| Crystal | Space group | System | Functional | Remark | Result | experimental value |
|---|---|---|---|---|---|---|
| CaCu5-type LaNi5 | P6/mmm | - | r²SCAN | - | density of states within about 0.2 eV of the Fermi energy 0.706 states/eV per atom; DOS spin polarization near E_F -57.59 %; highest spin magnetic moment among all atomic sites 0.451 μB | - |
| NiHI | P63/mmc | uniaxial strain ε = -0.75% along [0001] | GGA-PBE | - | calculated band-gap energy 0.0 eV | - |
| MoWSeSTe2 | P3m1 | uniaxial strain ε = -0.8% along [11-20] | HSE | - | calculated minimum direct band gap 1.342 eV | - |
| LiC | Immm | -1.5% biaxial strain in the (100) plane | GGA-PBEsol | - | hole effective mass (harmonic mean over directions) 1.756 m_e; E_strained − E_unstrained 2.277 meV/atom; average of the two in-plane principal stresses (tension taken as positive) -2.194 GPa | - |
| MnBiAg5O6 | P-31c | - | PBE+U | - | lattice parameter a 5.907 Å; c-axis length 12.46 Å | - |
| In2HgSe4 | I-4 | - | GGA-PBE | - | volume per atom 30 Å^3/atom | volume = 28.00 Å³/atom (diffraction) |
| Al4TeSe2S | P3 | +2% (0001) biaxial strain, out-of-plane dimension fixed | optB88-vdW | - | calculated minimum direct band gap 1.325 eV | - |
| Hg2SeTe | P-4m2 | - | PET-OMAD-S (machine-learned potential) | - | volume per atom 32 Å^3/atom | - |
| MgGaAlO4 | R3m | 9 GPa | PW91 | - | calculated band-gap energy 3.4 eV | - |
| ZnS | P63mc | - | GGA-PBEsol | - | lattice parameter a 3.788 Å; c-axis length 49.52 Å; mass per unit volume 4.207 g cm⁻³; average nearest-neighbor distance 2.320 Å; minimum first-shell distance around Zn 2.319 Å; longest Zn–neighbour distance in the first coordination sphere 2.324 Å | a = 3.82, c = 50.08 Å (16-layer polytype, diffraction); ZnS (phase not stated): density = 4.087 g/cm³ (298 K) |
| VWO4 | Cmmm | - | PET-OMat-S (machine-learned potential) | doubtful: it relaxed to a cell whose proportions differ from the given one's by over 8% | G_VRH 80.40 GPa; Hill-averaged Young's modulus 214.0 GPa; ν_VRH 0.331; longitudinal wave velocity of the polycrystalline aggregate 6.645 km s⁻¹; polycrystalline shear wave velocity 3.340 km s⁻¹; Debye temperature derived from elastic moduli 494.4 K | - |
| GaB2N3 | C2/m | - | r2SCAN+rVV10 | - | volume per atom 10 Å^3/atom | - |
| ferroelectric TaLiO3 | - | - | GGA-PBE | - | CBM effective mass 1.05 m_e | - |
| SrCsBr3 | P1 | - | PBE+D3(BJ) | - | CBM effective mass 0.37 m_e | - |
| HfSiTe | P4/nmm | - | optB88-vdW | - | lowest ω_opt(Γ) (< 0 if imaginary) 62.66 cm⁻¹ | - |
| Sn4SSe5Te2 | P3m1 | under biaxial strain of +2% in the (0001) plane | PBE+D3 | - | density of states within about 0.4 eV of the Fermi energy 0.293 states/eV per atom; average of the two in-plane principal stresses (tension taken as positive) 1.440 GPa | - |